Computed values

crystal, symmetry, functional, remark, mean atomic volume [Å³ per atom], measured
rhombohedral BKO₂, "R3̄c, no. 167", B3LYP, -, 14.9, volume = 14.37 Å³/atom (diffraction)
anti-ReO3 Cu₃N, -, optB86b-vdW, -, 13.8, volume = 13.87 Å³/atom (diffraction)
hexagonal CGeV₂, "P6₃/mmc, no. 194", LAK, -, 12.0, -
tetragonal InLa₄S₉Sb, "P4₁2₁2, no. 92", HSE06, -, 25.3, "volume = 24.90 Å³/atom (293 K, diffraction)"
BiCdO2Cl, P21/m, B3LYP, it relaxed far from the starting structure, 21.6, "volume = 18.65 Å³/atom (293 K, diffraction)"
C15 Ni₂Sc, -, vdW-DF2, -, 14.6, volume = 13.72 Å³/atom (diffraction)
almandine (Al₂Fe₃O₁₂Si₃), -, rev-vdW-DF2, -, 9.6, "volume = 9.54 Å³/atom (100 K, diffraction)"
alpha-Cl₉Cs₃Sb₂, "P321, no. 150", vdW-DF2, -, 35.1, volume = 33.68 Å³/atom (diffraction)
CdCl2-type Cl₂Fe, -, PBE0, -, 25.0, volume = 21.91 Å³/atom (diffraction)
cubic LuN, "Fm3̄m, no. 225", BLYP, -, 13.9, volume = 13.53 Å³/atom (diffraction)
elpasolite AgCl₆Cs₂Sb, -, r2SCANh, -, 30.6, "volume = 30.32 Å³/atom (213 K, diffraction)"
HgF2, Fm-3m, revPBE, -, 15.6, volume = 14.17 Å³/atom (diffraction)